Simulation summary

Formula; Space group; Case; experiment; Method; Remark; Result
orthorhombic Al5Os6Mn; No. 65; -; -; PBEsol; doubtful; "spin polarisation near the Fermi level 4.97 %; largest spin moment on one atom 2.309 μB"
orthorhombic CuK2C2O6; No. 43; at 9 GPa; -; HSE06; -; magnetic moment 0.1 μB per atom
monoclinic MoTiSe4; No. 8; -; -; r²SCAN+SOC; -; density of states within about 0.2 eV of the Fermi level 0.543 states/eV per atom
monoclinic Al5Cu4Ru; No. 12; -; -; r²SCAN; -; mean distance from the Ru site to its 10 nearest neighbours 2.554 Å
cubic PtTi3O; No. 221; -; -; HSE06; -; computed band gap 0.0 eV
tetragonal Ga5CoFe4; No. 123; -; -; rSCAN; doubtful: it includes the strain energy of another functional's geometry; formation energy 0.1 eV per atom
monoclinic Si5C2Sn3; No. 8; -; -; PBEsol; -; volume 19 Å³ per atom
tetragonal NiTi2Si2; No. 127; -; -; r²SCAN; -; volume 14 Å³ per atom
Cu3IrIn8; Pm-3m; at 1.5 GPa; -; HSE06; doubtful; density of states within about 0.4 eV of the Fermi level 0.353 states/eV per atom
Zr4Ir2Co; R-3m; -; -; PET-OMat-S (machine-learned potential); -; volume 19 Å³ per atom
tetragonal Co2Mn2TiZr; No. 115; -; -; PBEsol; -; computed band gap 0.0 eV
monoclinic CuZnGa2In2O8; No. 6; +2% uniaxial strain along [010]; -; PET-OMat-S (machine-learned potential); -; volume 12 Å³ per atom
monoclinic Zr2N2O; No. 12; +2% biaxial strain in the (100) plane; -; r²SCAN; -; "lattice constant a 13.37 Å; lattice constant b 3.364 Å; lattice constant c 8.402 Å; density 6.069 g/cm³; mean distance to the nearest neighbour 2.151 Å; shortest distance from O to its first shell of neighbours 2.207 Å"
HfSeCl2; R3m; -; -; PBEsol; doubtful: the cell is unstable against strain in DFT; bulk modulus 81 GPa
Sb2AsTe; C2/m; P2/m order with 50% unlike pairs; -; LDA; doubtful: a label or description may not fit the structure that was computed; density of states within about 0.4 eV of the Fermi level 0.566 states/eV per atom
orthorhombic germanium dioxide (GeO2); No. 61; -; GeO2 (phase not stated): formation enthalpy = -580 kJ/mol (298 K); PBEsol; -; formation energy -1.7 eV per atom
rhombohedral Sn4SiGe3; No. 160; -; -; PET-OMat-S (machine-learned potential); -; volume 30 Å³ per atom
HfWTi2Si4; Pmm2; -; -; PBEsol; -; formation energy -0.4 eV per atom
monoclinic Ag4SiGeS6; No. 8; -; -; PBEsol+D3(BJ); -; electron effective mass 0.18 electron masses
AlB2N2P; P3m1; on the lattice of GaB2N2P; -; r²SCAN; -; "mean distance to the nearest neighbour 1.725 Å; mean distance from the Al site to its first shell of neighbours 1.863 Å"
InGa3Al4N8; P3m1; +2.25% uniaxial strain along [0001]; -; HSE06; -; "computed smallest direct gap 2.377 eV; hole mass (harmonic mean over directions) 0.781 m_e; energy relative to the unstrained cell 6.313 meV/atom; uniaxial stress, positive in tension 8.034 GPa"
rhombohedral Mg2Pb5Se2Te5; No. 160; +0.5% biaxial strain in the (0001) plane; -; HSE06; -; volume 31 Å³ per atom
hexagonal RhCrAs; No. 189; spins up-up-down; -; r²SCAN; -; magnetic moment 0.4 μB per atom
cubic Ni4RhTa; No. 216; +2% biaxial strain in the (111) plane, other dimensions held; -; r²SCAN; -; "density of states within about 0.2 eV of the Fermi level 1.081 states/eV per atom; energy relative to the unstrained cell 16.89 meV/atom; mean in-plane stress, positive in tension 10.67 GPa"
Hf3TaAl2C2; P3m1; -; -; HSE06; -; computed band gap 0.0 eV
monoclinic TaI3Br; No. 12; -; -; HSE06+D3(BJ); -; formation energy -0.9 eV per atom
cubic SnCuPtSc; No. 216; -; -; PET-OMat-S (machine-learned potential); -; volume 17 Å³ per atom
tetragonal Al2CoAu2MnTi2; No. 115; -; -; PET-OMat-S (machine-learned potential); -; bulk modulus 139 GPa
trigonal Cu3Au4Co; No. 156; -; -; mTASK; -; computed band gap 0.0 eV
trigonal HfSc2Ba3O9; No. 164; +0.5% biaxial strain in the (0001) plane; -; rSCAN; -; computed band gap 0.0 eV
monoclinic C12H24MnN6O2S4; No. 14; -; a = 11.245, b = 7.413, c = 13.846 Å (single crystal, 301 K, single-crystal X-ray diffraction, on the paper's own axes); r²SCAN+D3(BJ); -; "lattice constant a 10.92 Å; lattice constant b 7.220 Å; lattice constant c 13.79 Å; density 1.532 g/cm³; mean distance to the nearest neighbour 1.171 Å; β of the conventional cell 111.2 °"
orthorhombic Cu5AuAg2; No. 38; -; -; EAM (force field); -; "shear modulus (Hill average) 25.10 GPa; Young's modulus (Hill average) 70.29 GPa; Poisson's ratio (Hill average) 0.400; longitudinal speed of sound in a polycrystal 3.754 km/s; transverse speed of sound in a polycrystal 1.531 km/s; elastic Debye temperature 213.3 K"